Simulation summary

## TiHf2Se6 in R-3, no. 148
DFT (LDA) results
remark: doubtful
density of states within about 0.2 eV of the Fermi level: 0.166 states/eV per atom

## A15 V3Ge in Pm-3n
DFT (LDA) results
density of states within about 0.2 eV of the Fermi level: 1.488 states/eV per atom

## L10 CuNi in P4/mmm, no. 123, ε_biax = -0.8% in the (001) plane
DFT (LDA) results
remark: doubtful
density of states within about 0.2 eV of the Fermi level: 1.055 states/eV per atom

## PbSiCSn in P3m1, no. 156, using the GeSiCSn cell parameters
DFT (PBEsol) results
density of states within about 0.2 eV of the Fermi level: 0.325 states/eV per atom
mean Fermi velocity: 4.295 10⁵ m/s

## Re24Cr4Ti in I-43m, no. 217
DFT (PBE) results
calculated gap between filled and empty bands at the mesh's k-points, which can be wider than the band gap (0 if under 0.1 eV): 0.00 eV

## Pb2ScNbO6 in Amm2, +1.5% uniaxial strain along [100]
DFT (PBEsol) results
longest distance from Nb to its first shell of neighbours: 1.969 Å
mean transverse strain: -0.474 %

## BaPbTi2O6 in I4mm
DFT (PBEsol) results
remark: doubtful
electron effective mass: 0.67 m_e

## Zn7NiPb2O10 in P3m1, no. 156
PBE+U results
calculated gap between filled and empty bands at the mesh's k-points, which can be wider than the band gap (0 if under 0.1 eV): 0.00 eV

## SnZn2GeN4 in Pc, no. 7, under uniaxial strain of +1% in the [100] direction
PET-OMat-S (machine-learned potential) results
energy relative to the unstrained cell: 1.017 meV/atom
uniaxial stress, positive in tension: 2.532 GPa

## GaAs (gallium arsenide), ε_biax = -1.5% in the (110) plane
PBEsol+D3(BJ) results
volume: 21.6 Å³/atom
measured: unstrained GaAs (F-43m): volume = 22.59 Å³/atom (diffraction)

## Ga2CCl2 in P-3m1, no. 164
DFT (LDA) results
density of states within about 0.2 eV of the Fermi level: 0.118 states/eV per atom

## MoSeS (molybdenum sulfide selenide) in P-6m2, no. 187, ε_biax = +0.75% in the (0001) plane
HSE06@PBE results
calculated band gap: 0.86 eV
measured: MoSeS (P3m1): optical gap = 1.78 eV (film, 1 layer, 0 K, photoluminescence of the neutral exciton)

## AlNi2Mn in Fm-3m, no. 225
DFT (r2SCAN) results
density of states within about 0.2 eV of the Fermi level: 0.640 states/eV per atom
mean Fermi velocity: 4.577 10⁵ m/s
spin polarisation near the Fermi level: -47.34 %
largest spin moment on one atom: 3.669 μB

## L12 Ni3Fe in Pm-3m
DFT (PBEsol) results
density of states within about 0.2 eV of the Fermi level: 0.757 states/eV per atom
mean Fermi velocity: 2.875 10⁵ m/s
spin polarisation near the Fermi level: -58.88 %
shear modulus (Hill average): 107.2 GPa
Young's modulus (Hill average): 277.2 GPa
elastic constant C11: 313.9 GPa
measured: C11 = 250.8 GPa (rectangular parallelepiped resonance)

## Zr3Si3N8 in R3
DFT (r2SCAN) results
volume: 11.8 Å³/atom

## AlIn2B3N6 in P-6, no. 174
rev-vdW-DF2 results
lattice constant a: 5.104 Å
lattice constant c: 6.784 Å
density: 4.048 g/cm³
mean distance to the nearest neighbour: 1.601 Å

## Ni3Co3FeMn in P4mm, no. 99, under uniaxial strain of +1.5% in the [001] direction
CHGNet 0.3.0 (machine-learned potential) results
volume: 10.9 Å³/atom

## Pb2Ge2SeTe3 in Pmmm, no. 47
MACE-MPA-0 (machine-learned potential) results
volume: 30.4 Å³/atom

## PtPdSe2S2, ultrathin sheet, uniaxial Δa/a0 = +2.25% at fixed transverse dimensions, with a the shortest lattice vector
PET-OMAD-S+D3(BJ) (machine-learned potential) results
remark: without LO-TO splitting
highest zone-center phonon: 423 cm-1

## HfSiC2 in P63mc, no. 186, under uniaxial strain of +3% in the [11-20] direction
HSE06@PBE results
calculated band gap: 2.05 eV

## Sn2CuNi in P-3m1, no. 164
DFT (PBEsol) results
volume: 17.4 Å³/atom

## TiFeBiPbO6 in Imm2, no. 44, ε_biax = -0.5% in the (100) plane
DFT (PBEsol) results
electron effective mass: 1.46 m_e

## ordered Ga0.2Al0.8As in Cm, no. 8, under uniaxial strain of -1% in the [001] direction
DFT (r2SCAN) results
remark: doubtful
electron effective mass: 0.32 m_e

## Mo3Ag in R-3m, no. 166
EAM (force field) results
bulk modulus: 210 GPa